Calculated properties

CaCdZnS3 (P3m1, #156) by PBE -> incompressibility 49 GPa
MgSnN2 (P3m1) by LDA -> incompressibility 126 GPa
IrCo (C2/m, #12) by MACE-MPA-0 (machine-learned potential) -> incompressibility 274 GPa
IrPtSi2 (Pmn21, #31) by PET-OMat-S (machine-learned potential) -> incompressibility 202 GPa
antifluorite Mg2Si by PBEsol -> incompressibility 56 GPa; vs experiment: bulk modulus 55 GPa (Voigt average from measured stiffnesses)
NiO (R-3m) by PBEsol -> incompressibility 224 GPa; vs experiment: bulk modulus 170.99 GPa (trigonal, single crystal, 296 K, isothermal, Hill average, ultrasonic pulse)
wurtzite GaAs by GFN1-xTB (tight binding) -> incompressibility 55 GPa; vs experiment: GaAs (F-43m): bulk modulus 74.7 GPa
L12 TiAl3 (Pm-3m) by EAM (force field) -> incompressibility 50 GPa; vs experiment: TiAl3 (I4/mmm): bulk modulus 97 GPa (ultrasonic pulse echo)
NiAuCu2Sn4 (P3m1, #156) by PBE -> incompressibility 89 GPa
Zn2TiSiO6 (P4/mmm, #123) by rigid-ion Morse (force field) -> incompressibility 188 GPa
Ga4AsPN2 (P-42m) by PBEsol -> incompressibility 111 GPa
CuZn5Te6 (P3m1, #156) by PET-OMat-S (machine-learned potential) -> incompressibility 43 GPa